Simulation summary

GaAl2NAs2(100) surface in Imm2 (7.6-Å-thick slab) was studied in r2SCAN+D3(BJ) (remark: doubtful: it includes the strain energy of another functional's geometry), where its E_surf equals 0.8 J/m².

A (11-20)-cut slab of HfAl (approximately 8 Å thick) was studied in DFT (r2SCAN) (remark: doubtful), where its average DOS within approximately ±0.2 eV of the Fermi level equals 0.555 states/eV per atom.

Within DFT (PBEsol), TiVMnFe(110) surface in P4mm (4.1-Å-thick slab) (remark: doubtful) is found to have a vacuum work function of 4.4 eV.

Within DFT-LDA, the (11-20) surface of VMoN2 in P-6m2 (8.5 Å film) is found to have a vacuum work function of 4.8 eV.

In the lab, NbN (phase not stated) shows a work function of 3.92 eV. Within DFT (r2SCAN), the (11-20) surface of WC-type NbN in P-6m2 (4.4 Å film) is found to have a vacuum work function of 3.8 eV.

The neutral Si self-interstitial in YScSi2O7 in C2/m (44-atom supercell) was studied in DFT (PBE), where its theoretical maximum bandgap in the neighbourhood of the Fermi energy equals 2.331 eV and its theoretical electronic gap between occupied and empty levels equals 1.465 eV.

A neutral Li-on-Mg antisite in LiMgAs in F-43m (48-atom cell, from the pure elements) was studied in vdW-DF2 (remark: doubtful: it includes the strain energy of another functional's geometry), where its energy of formation equals 0.5 eV.

CuAuSn(001) surface in I4/mmm (19.4-Å-thick slab) was studied in DFT (PBEsol), where its E_surf equals 1.0 J/m².

Within DFT (PBEsol), a neutral Cd vacancy (site 2 of 2) in MgCd2ZnO4 in R3m (32-atom supercell) is found to have an average nearest-neighbor outward relaxation at the defect site of 0.075 Å and a largest displacement magnitude among host-lattice atoms of 0.227 Å.

A 2D sheet of rhombohedral tungsten disulfide (1 monolayer) was studied in PBE+D3(BJ), where its hole effective mass (harmonic mean over directions) equals 0.417 m_0.

Within DFT (PBEsol), Al2NP(11-20) surface in P3m1 (5.2-Å-thick slab) is found to have a mean nearest-neighbor separation of 1.967 Å, a film thickness (nucleus to nucleus) of 4.324 Å and a min. internuclear distance of 1.809 Å.

ZnHgSeTe(11-20) surface in R3m (4.4-Å-thick slab) was studied in DFT (PBE), where its mean nearest-neighbor separation equals 2.537 Å, its film thickness (nucleus to nucleus) equals 3.077 Å and its min. internuclear distance equals 2.407 Å.

Within PET-MAD-S 1.6 (machine-learned potential), titanium monoselenide(001) surface in Pnma (15.7-Å-thick slab) is found to have an E_surf of 1.0 J/m².

In the lab, SiC (cubic, F-43m) shows a smallest direct gap of 6.0 eV (300 K). Within DFT (PBEsol), 2H-silicon carbide in P6_3mc is found to have a theoretical minimum direct band gap of 3.860 eV.

Within DFT (PBE), the (110) surface of Ru2CoNi in Pmmm (4.2 Å film) is found to have a theoretical VBM–CBM gap of 0.0 eV.

Si2CGe(100) surface in Pmn2_1 (6.6-Å-thick slab) was studied in PBE+D3(BJ), where its ionization potential equals 4.8 eV.

Within DFT (r2SCAN), AlInGa2As4 in Pm (remark: doubtful: it includes the strain energy of another functional's geometry) is found to have a mixing energy relative to InGaAs2 and AlGaAs2 in the P3m1 structure of -0.146 meV per atom.

LaMg2In9 in P-3m1 was studied in PET-OMAD-S (machine-learned potential), where its polycrystalline transverse sound velocity equals 1.011 km/s and its θD from the mean sound velocity equals 117.3 K.

InZrCN(110) surface in P4/mmm (7.0-Å-thick slab) was studied in PET-MAD-S 1.6 (machine-learned potential), where its E_surf equals 1.0 J/m².

When ThGeO4 (I41/amd) is measured, the volume is 14.24 Å³/atom (diffraction). Within DFT (r2SCAN), ThGeO4 in I41/a is found to have a volume per atom of 13 Å³/atom.

Within DFT (r2SCAN), neutral interstitial B in MgPt2In3 in R3m (24-atom supercell) is found to have an average DOS within approximately ±0.4 eV of the Fermi level of 0.383 states/eV per atom.

A (001)-cut slab of tin (≈9 Å thick, Sn → Si substitution at the outermost Sn sites) was studied in WC, where its vacuum work function equals 4.1 eV.

A Sb-for-Ge substitution in a sheet of GeTiO3 (1/6 substitution) was studied in DFT (PBEsol), where its total magnetization of the cell equals 1 Bohr magnetons and its maximum local spin moment equals 0.115 Bohr magnetons.

When Si (Fd-3m) is measured, the band gap is 1.1 eV (crystalline). silicon-I was studied in HSE06@PBE, where its theoretical maximum bandgap in the neighbourhood of the Fermi energy equals 1.258 eV and its theoretical electronic gap between occupied and empty levels equals 1.258 eV.